At the r2SCAN+rVV10 level, Mo3WSe2Te6 (P3m1) (biaxially strained by +2.4% in the (0001) plane) shows an out-of-plane strain normal to (0001) of -1.186 %.
At the DFT-PBE level, ZnCoTe2 (P3m1) shows a mean atomic volume of 27.0 A^3/atom.
At the DFT-PBEsol level, FeRuBi2O6 (R3) (biaxially strained by +1% in the (0001) plane) shows a N(EF) of 0.559 states/eV per atom, a highest spin magnetic moment among all atomic sites of 3.605 μB, a strain energy of 1.711 meV atom⁻¹ and a mean biaxial stress (tension positive) of 2.441 GPa.
At the MACE-MPA-0 (machine-learned potential) level, NiCo3Fe4 (P4/mmm) shows a mean atomic volume of 11.7 A^3/atom.
At the PET-OMat-S+D3(BJ) (machine-learned potential) level, Na5RbS6 (Amm2) (biaxially strained by -1.5% in the (010) plane) shows a strain energy of 1.422 meV atom⁻¹ and a mean biaxial stress (tension positive) of -0.666 GPa.
At the DFT-r2SCAN level, ZrHf3O8 (P1) (P1-ordered, unlike-pair fraction 50%) shows a calculated VBM–CBM gap of 4.25 eV.
According to GFN1-xTB (tight binding), TaSi3C2Ge2 (P3m1) has a DOS within ~0.2 eV of EF of 0.501 states/eV per atom.
According to DFT-PBEsol, GaNi2As (Pmc2_1) (ε_biax = +2% in the (001) plane, all other strains zero) has a DOS within ~0.2 eV of EF of 0.381 states/eV per atom, a strain energy of 9.078 meV atom⁻¹ and a mean biaxial stress (tension positive) of 5.426 GPa.
According to MACE-MPA-0 (machine-learned potential), TiZr2HfSe8 (P-4m2) has a mean atomic volume of 23.6 A^3/atom.
According to MACE-MPA-0 (machine-learned potential), Ga2LuLaO6 (P4/mmm) has a mean atomic volume of 11.5 A^3/atom.
At the DFT-r2SCAN level, PbTiSr2O6 (P4/mmm) (remark: doubtful: it includes the strain energy of another functional's geometry) shows an E_f of -2.59 eV per atom.
At the WC level, NbW (Cmmm) shows a DOS within ~0.2 eV of EF of 0.617 states/eV per atom and a Fermi velocity averaged over the Fermi surface of 7.574 10⁵ m/s.
At the DFT-r2SCAN level, SnIn2La (P4/mmm) (remark: doubtful) shows a Fermi velocity averaged over the Fermi surface of 6.104 10⁵ m/s.
According to rigid-ion Morse (force field), hexagonal germanium oxide has a mean atomic volume of 16.6 A^3/atom. When GeO2 (P3221) is measured, the volume is 13.54 Å³/atom (298 K, diffraction).
At the PET-OMat-S (machine-learned potential) level, Ni3Pt3Fe2 (Pmm2) (ε_biax = +2.4% in the (001) plane, all other strains zero) shows a strain energy of 19.43 meV atom⁻¹ and a mean biaxial stress (tension positive) of 9.596 GPa.
At the DFT-PBE level, pyrite-type TiO2 (Pa-3) (at 8 GPa) (remark: doubtful) shows a harmonic average of the effective mass of holes over crystal directions of 0.758 m_e. In the lab, TiO2 (anatase, I41/amd) at ambient pressure shows a hole mass of 0.8 m_e (298 K).